Simulation summary

With EAM (force field), we obtain for Pt2AuAl (space group P4/mmm, #123) a V/N of 15.6 Å3/atom. In the lab, unstrained Sr2Sb2O2S3 (P21/c) shows a band gap of 2.44 eV (powder, diffuse reflectance). Calculations on Sr2Sb2O2S3 (space group C2/m, #12) (+2.4% biaxial strain in the (001) plane, other dimensions held) with BEEF-vdW yield a calculated minimum direct band gap of 1.250 eV. Calculations on Li5Ag (space group P-62m, #189) with TPSS yield a V/N of 17.8 Å3/atom. Calculations on MgIn2Se4 (space group Fd-3m) with r2SCAN+D3(BJ)-ATM yield a V/N of 25.7 Å3/atom.